{"formula": "SrPt2InSb", "sg": "#11", "xc": "LDA", "remark": "doubtful: it includes the strain energy of another functional's geometry", "enthalpy of formation [eV atom⁻¹]": -0.8}
{"formula": "RbScTe2", "sg": "#160", "case": "neutral rubidium self-interstitial, 28-site supercell", "xc": "HSE06", "calculated maximum bandgap in the neighbourhood of the Fermi energy [eV]": 1.728, "calculated occupied-unoccupied gap [eV]": 0.000}
{"formula": "Ru5Rh (10-10)", "sg": "#155", "case": "8.1 Å thick film", "xc": "PBEsol", "near-Fermi-level density of states (DOS, window half-width ≈ 0.2 eV) [states/eV per atom]": 1.466}
{"formula": "Heusler ScPd2Al", "xc": "PBEsol", "near-Fermi-level density of states (DOS, window half-width ≈ 0.2 eV) [states/eV per atom]": 0.473, "Fermi-surface average of v_F [10⁵ m/s]": 6.365}
{"formula": "Li2CdGe", "sg": "Fm-3m", "xc": "LDA", "near-Fermi-level density of states (DOS, window half-width ≈ 0.2 eV) [states/eV per atom]": 0.334, "Fermi-surface average of v_F [10⁵ m/s]": 8.823}
{"formula": "Sr2YTaO6", "sg": "P21/c", "case": "(010) surface, 8.8 Å film", "xc": "r2SCAN+D3(BJ)-ATM", "ionization potential (IP) [eV]": 5.8}
{"formula": "Ru6Pt", "sg": "P-3m1", "xc": "PET-OMAD-S (machine-learned potential)", "shear modulus (VRH average) [GPa]": 160.9, "Young's modulus E in the Hill approximation [GPa]": 411.8, "elastic tensor component C11 [GPa]": 552.5, "elastic tensor component C12 [GPa]": 186.0, "elastic tensor component C13 [GPa]": 187.9, "elastic tensor component C33 [GPa]": 568.6}
{"formula": "zinc-blende BeTe", "case": "ruthenium dopant on a beryllium site, 1 of 27 replaced", "xc": "mBEEF", "net μ_spin per cell [μB]": 1.999, "largest single-site spin moment (m_max) [μB]": 1.367}
{"formula": "K2N2O5", "sg": "#1", "case": "neutral vacant potassium site (6-fold site), vs. pure elements, 54 atoms/cell", "xc": "r²SCAN", "formation energy [eV]": 4.5}
{"formula": "hcp Ni", "sg": "P63/mmc", "xc": "EAM (force field)", "average volume per atom [Å³/atom]": 11, "lab value": "Ni (Fm-3m): volume = 10.94 Å³/atom (293 K, diffraction)"}
{"formula": "Mn2BrI5", "sg": "#38", "xc": "rev-vdW-DF2", "near-Fermi-level density of states (DOS, window half-width ≈ 0.4 eV) [states/eV per atom]": 0.633, "spin polarisation near the Fermi level [%]": 71.40, "largest single-site spin moment (m_max) [μB]": 3.713}
{"formula": "CoAu2Zn5", "case": "(100) film, about 8 Å thick (on the ordered crystal's own axes), with Pt for the outermost Au", "xc": "PBEsol", "workfunction [eV]": 4.6}
{"formula": "SrBiFeTiO6", "sg": "#146", "case": "selenium dopant on an oxygen site (next to 1 Fe and 1 Ti), 1 of 24 replaced", "xc": "TM", "remark": "not the ground state", "calculated maximum bandgap in the neighbourhood of the Fermi energy [eV]": 0.397, "calculated occupied-unoccupied gap [eV]": 0.397}
{"formula": "Ag2Ga2STe3", "sg": "#5", "case": "antimony dopant on a tellurium site (site 1 of 2), 1 of 12 replaced", "xc": "r²SCAN", "substitutional energy [eV]": 1.1}
{"formula": "Cs2ZrSe3", "sg": "#63", "case": "hafnium dopant on a zirconium site, 1 of 4 replaced", "xc": "HISS", "calculated maximum bandgap in the neighbourhood of the Fermi energy [eV]": 2.630, "calculated occupied-unoccupied gap [eV]": 2.630}
{"formula": "LiPoO2Br", "sg": "P21/m", "case": "(001) surface, 7.2 Å film", "xc": "PBEsol", "ionization potential (IP) [eV]": 5.8}
{"formula": "YGaAl6N8", "sg": "#111", "case": "neutral gallium-on-aluminum antisite (site 1 of 3), 32-site supercell", "xc": "PBEsol", "calculated maximum bandgap in the neighbourhood of the Fermi energy [eV]": 2.650, "calculated occupied-unoccupied gap [eV]": 2.650}
{"formula": "CoNi2Cu (110)", "sg": "#123", "case": "5.2 Å thick film", "xc": "HSE06", "remark": "doubtful: it includes the strain energy of another functional's geometry", "surface energy σ [J/m^2]": 1.5}
{"formula": "Ba2Si3O8", "sg": "#14", "xc": "HSE06", "minimum interatomic distance [Å]": 1.579}
{"formula": "Ge2Si2C", "sg": "#8", "case": "neutral vacant carbon site (site 1 of 2), vs. pure elements, 50 atoms/cell", "xc": "HSE06", "remark": "doubtful: it includes the strain energy of another functional's geometry", "formation energy [eV]": 0.9}
{"formula": "Mn5ZnGa2", "sg": "#139", "xc": "PBEsol+DMFT", "largest long-lived d-shell local moment in the paramagnetic state [μB]": 2.402, "max. instantaneous d moment [μB]": 2.901}
{"formula": "YFeRuAsP", "sg": "#5", "xc": "HISS+SOC", "calculated energy gap [eV]": 0.0}
{"formula": "C54 TiSi2", "case": "magnesium dopant on a silicon site, 1 of 24 replaced", "xc": "r²SCAN", "near-Fermi-level density of states (DOS, window half-width ≈ 0.4 eV) [states/eV per atom]": 0.392}
{"formula": "SbS2", "sg": "#12", "case": "nanosheet, 4 layers thick", "xc": "HSEsol", "calculated energy gap [eV]": 1.6}